In experiments on TaPt2 (Cmcm) at ambient pressure, the volume is 15.90 Å³/atom (diffraction). r2SCAN predicts that orthorhombic TaPt₂ in Immm (external pressure of 6 GPa) has an average volume per atom of 15.5 A^3/atom. PBEsol predicts that triclinic Ca₂MgAl₂Se₆ in P1 has a direction-averaged optical dielectric constant of 5.028 and a static refractive index n(0) averaged over directions of 2.242. PBEsol predicts that tetragonal GaBP₂ in P4̄m2 has an average volume per atom of 15.5 A^3/atom. Experimentally, SiC (R3m) has a volume of 10.36 Å³/atom (diffraction). non-SCC DFTB (tight binding) predicts that B1 SiC has an average volume per atom of 11.4 A^3/atom. HISS predicts that orthorhombic Co₄CuAgAl₂ in Cmmm has a D(E) averaged from about 0.4 eV below to about 0.4 eV above EF of 0.216 states/eV per atom, a spin polarization around the Fermi energy of 18.48 %, a highest Γ-point phonon frequency of the simulation cell of 302.9 cm-1 and a highest spin moment of any atom of 1.907 Bohr magnetons. r2SCAN predicts that rhombohedral AlGaSb₂ in R3m ((4,4) superlattice) has a mean κ_lat (T = 300 K) of 33.12 W m⁻¹ K⁻¹, a lattice thermal conductivity perpendicular to the c axis at room temperature of 36.85 W m⁻¹ K⁻¹, a phonon thermal conductivity along the c-axis at room temperature of 25.67 W m⁻¹ K⁻¹ and an average κL at room temperature (isotopically pure) of 33.89 W m⁻¹ K⁻¹. PBEsol gives rhombohedral Mg₃BeS₄ in R3̄m a ΔEf of -1.23 eV/atom. r²SCAN+D3(BJ)-ATM gives tetragonal MgTi₂Ir₃ in P4/mmm a D(E) averaged from about 0.2 eV below to about 0.2 eV above EF of 0.538 states/eV per atom. r2SCAN gives tetragonal Ta₅Pd₂ in I4/mmm ((001) biaxial strain, ε = +1.6%) a strain component in the direction normal to (001) of -1.876 %. r2SCAN predicts that Sc3Ru2Cu in P4/mmm has a density ρ of 6.709 g cm⁻³, an average nearest-neighbour interatomic distance of 2.746 angstrom, a cell parameter a of 3.238 angstrom, a c-axis lattice parameter of 9.459 angstrom and a ⟨dNN⟩ (Sc site, 8-fold coordination) of 2.780 angstrom. optB88-vdW gives cubic VW in Pm3̄m a D(E) averaged from about 0.2 eV below to about 0.2 eV above EF of 0.821 states/eV per atom and an average Fermi velocity of 5.818 10⁵ m/s. r2SCAN predicts that tetragonal Cd₄HgS₅ in I4̄ (remark: doubtful) has a phonon thermal conductivity along the c-axis at room temperature of 2.281 W m⁻¹ K⁻¹.